First-principles data

When a Sn atom occupying a P lattice site (4-fold site) in CsCd₄P₃ (P4/mmm) (sublattice concentration 1/12) is calculated with HSE06 (remark: doubtful: the cells may be in different spin or electronic states, so their differences needn't come from the stated change), the computed widest gap in the density of states around EF is 0.534 eV.

We ran r2SCAN on Ca substituting for Na (6-fold site) in Fr2Na3I5 (C2/m) (1 in 9) and found that its computed widest gap in the density of states around EF is 3.898 eV and its computed energy gap between occupied and unoccupied states is 0.000 eV.

We ran vdW-DF2 on Ta substituting for Ag in AgNCO (P21/m) (1 in 8) (remark: doubtful) and found that its computed widest gap in the density of states around EF is 0.550 eV.

We ran HSE06 on Cs₂ScCl₅ (P4/mmm) and found that its computed widest gap in the density of states around EF is 5.069 eV and its computed energy gap between occupied and unoccupied states is 5.069 eV.

When NaMnSi2O6 (C2/c) is calculated with r2SCAN, the computed widest gap in the density of states around EF is 1.016 eV and the computed energy gap between occupied and unoccupied states is 1.016 eV.

We ran r2SCAN on a Cu atom occupying a Ti lattice site in pseudobrookite-type magnesium dititanate (Cu doping level: 8.33%) and found that its computed widest gap in the density of states around EF is 2.033 eV and its computed energy gap between occupied and unoccupied states is 0.603 eV. When undoped MgTi2O5 (pseudobrookite, Cmcm) is measured, the band gap is 3.4 eV.

We ran MVS on a Pd atom occupying a Cu lattice site in TlCuS (P4/nmm) (sublattice concentration 1/8) and found that its computed widest gap in the density of states around EF is 0.308 eV and its computed energy gap between occupied and unoccupied states is 0.000 eV.

When Sr₃CoPtO₆ (R3̄c) is calculated with WC (remark: doubtful: the run may have ended in a false, metastable or unconverged electronic or spin state), the computed widest gap in the density of states around EF is 1.019 eV and the computed energy gap between occupied and unoccupied states is 0.000 eV.

We ran DD-r²SCANH on La₄Zr₃O₁₂ (R3̄) and found that its computed widest gap in the density of states around EF is 6.310 eV and its computed energy gap between occupied and unoccupied states is 6.310 eV.

We ran HSE06 on a neutral Ba vacancy (next to 4 Br and 2 Ge) in Ba4GeBr4 (C2/m) (27-atom cell) and found that its computed widest gap in the density of states around EF is 0.779 eV and its computed energy gap between occupied and unoccupied states is 0.475 eV.

We ran PBEsol+D3(BJ) on a Se atom occupying a N lattice site in SrHN (Cmcm) (sublattice concentration 1/16) and found that its computed widest gap in the density of states around EF is 1.080 eV and its computed energy gap between occupied and unoccupied states is 0.000 eV.

When Cl substituting for Ge in cubic antiperovskite Ca3GeO (Pm-3m) (1 in 8) is calculated with HSE06 (remark: doubtful: the moment doesn't fit the electron count, so bands are partly filled on this k-mesh), the computed widest gap in the density of states around EF is 0.398 eV, the computed energy gap between occupied and unoccupied states is 0.000 eV, the total spin magnetic moment of the cell is 0.750 μ_B and the largest local magnetic moment (spin contribution) is 0.044 μ_B. In experiments on Ca3GeO (Imma), the optical gap is 0.8 eV (from a Tauc plot for a direct gap, at room temperature, by diffuse reflectance, on a pressed powder).

We ran LDA on Rb₂LiTiCl₆ (P3̄m1) and found that its computed widest gap in the density of states around EF is 2.523 eV and its computed energy gap between occupied and unoccupied states is 0.000 eV.

We ran AM05 on CsRbTeF₆ (P3) and found that its computed widest gap in the density of states around EF is 4.841 eV and its computed energy gap between occupied and unoccupied states is 4.841 eV.

We ran TPSS on Mg7PTe8 (P1) (middle pair) and found that its computed widest gap in the density of states around EF is 1.154 eV and its computed energy gap between occupied and unoccupied states is 1.154 eV.

When Sn substituting for Cr in ScIn2CrO6 (R3) (1 in 4) is calculated with HSE06 (remark: doubtful: the moment doesn't fit the electron count, so bands are partly filled on this k-mesh), the computed widest gap in the density of states around EF is 2.908 eV, the computed energy gap between occupied and unoccupied states is 0.000 eV, the total spin magnetic moment of the cell is 9 μ_B and the largest local magnetic moment (spin contribution) is 2.637 μ_B.

We ran LDA on YScGe₂O₇ (C2) and found that its computed widest gap in the density of states around EF is 4.116 eV and its computed energy gap between occupied and unoccupied states is 4.116 eV.

We ran evGW@r²SCAN on the neutral O vacancy (site 3 of 4) in Ba₂YB₂O₆Cl (P2₁/m) (supercell size: 48 atoms) (remark: doubtful) and found that its computed widest gap in the density of states around EF is 4.412 eV.

We ran LDA on an In atom occupying a Nb lattice site in rhombohedral lithium metaniobate (R3c) (sublattice concentration 1/8) and found that its computed widest gap in the density of states around EF is 3.020 eV and its computed energy gap between occupied and unoccupied states is 0.174 eV. Experiment gives undoped LiNbO3 (trigonal, R3c) a band gap of 4.0 eV.

We ran PBEsol on a neutral Ca-on-Ba antisite (site 1 of 2) in Ba3CaF8 (I4/mmm) (24-atom cell) (remark: doubtful: it relaxed to a cell whose proportions differ from the given one's by over 8%) and found that its computed widest gap in the density of states around EF is 6.082 eV and its computed energy gap between occupied and unoccupied states is 6.082 eV.

We ran r²SCAN0 on a Pb atom occupying a Sn lattice site in Na₂SnBr₄ (Cmmm) (sublattice concentration 1/4) and found that its computed widest gap in the density of states around EF is 4.280 eV and its computed energy gap between occupied and unoccupied states is 4.280 eV.

We ran HSE06 on a P atom occupying an As lattice site in Sr₂CaNAs (Imma) (sublattice concentration 1/8) and found that its computed widest gap in the density of states around EF is 1.124 eV and its computed energy gap between occupied and unoccupied states is 1.124 eV.

We ran PBEsol on a Mo atom occupying a Mg lattice site in wurtzite-stannite MgCu₂SiS₄ (sublattice concentration 1/4) (remark: doubtful) and found that its computed widest gap in the density of states around EF is 0.373 eV. In the lab, undoped MgCu2SiS4 (orthorhombic, Pmn21) shows a band gap of 3.2 eV.

We ran HSE06 on a N atom occupying an O lattice site (site 1 of 2) in strontium zincate (SrZnO₂) (Pna2₁) (sublattice concentration 1/16) and found that its computed widest gap in the density of states around EF is 2.438 eV, its computed energy gap between occupied and unoccupied states is 2.438 eV, its total spin magnetic moment of the cell is 1 μ_B and its largest local magnetic moment (spin contribution) is 0.576 μ_B. As measured, SrZnO2 (Pnma) has a band gap of 3.95 eV (nanostructure, optical absorption edge).